formula & space group & case & measured & theory & volume [Å³ per atom] \\
\hline
Al$_{3}$Ga$_{2}$Y$_{2}$As$_{7}$ & R3m, rhombohedral & - & - & r2SCANh & 25.5 \\
NiCs$_{2}$F$_{5}$ & P4/mmm, tetragonal & -1.2% [001] uniaxial strain & - & GGA-PBEsol & 20.3 \\
ordered Cs$_{0.5}$Rb$_{0.5}$AgS & P4mm, tetragonal & - & - & r²SCAN & 27.0 \\
CaK$_{2}$GeO$_{4}$ & I$\bar{4}$, tetragonal & - & - & BEEF-vdW & 18.5 \\
Al$_{2}$BP$_{3}$ & I$\bar{4}$m2, tetragonal & - & - & GGA-PBEsol & 17.2 \\
AuCs$_{2}$Br & P4/mmm, tetragonal & - & - & r2SCAN+D3(BJ) & 38.8 \\
Ti$_{4}$AsPS$_{4}$ & P2/m, monoclinic & - & - & BEEF-vdW & 19.2 \\
In$_{4}$BP$_{4}$As & I$\bar{4}$m2, tetragonal & 1 GPa & - & GFN1-xTB (tight binding) & 23.3 \\
copper aluminium disulphide & P$\bar{4}$m2, tetragonal & 3 GPa & CuAlS2 (I-42d) at ambient pressure: volume 18.38 Å³/atom (diffraction) & AM05 & 17.8 \\
Al$_{2}$Co$_{3}$B$_{2}$ & Cmmm, orthorhombic & - & - & GGA-PBEsol & 9.5 \\
MgS & P3m1 & - & MgS (Fm-3m): volume 17.61 Å³/atom (diffraction) & r2SCAN+D3(BJ)+SOC & 22.3 \\
BaSiCl5F & I4mm & - & - & r²SCAN & 32.5 \\